Computed values

Ti4CN3 [Pm-3m] was studied in r2SCAN, where its D(E) averaged from about 0.2 eV below to about 0.2 eV above EF equals 0.352 states/eV per atom.
Within PBE+SOC, Hf3ZrN4 [P-6m2] (remark: doubtful) is found to have a D(E) averaged from about 0.2 eV below to about 0.2 eV above EF of 0.271 states/eV per atom.
Al [Fm-3m] (at 20 GPa) was studied in PBEsol, where its D(E) averaged from about 0.2 eV below to about 0.2 eV above EF equals 0.332 states/eV per atom, its average vF equals 14.85 10⁵ m/s, its directionally averaged bare plasma frequency equals 12.41 eV and its directionally averaged resistivity–mean free path product equals 5.214 10⁻¹⁶ Ω m². When Al (Fm-3m) at ambient pressure is measured, the plasma energy is 14.8 eV and the product of resistivity and mean free path is 7.6 10⁻¹⁶ Ω m² (single crystal, by Fuchs' model, residual resistivity against thickness).
Within MS2, TaMo [P4/nmm] is found to have a D(E) averaged from about 0.2 eV below to about 0.2 eV above EF of 0.608 states/eV per atom and an average vF of 7.042 10⁵ m/s.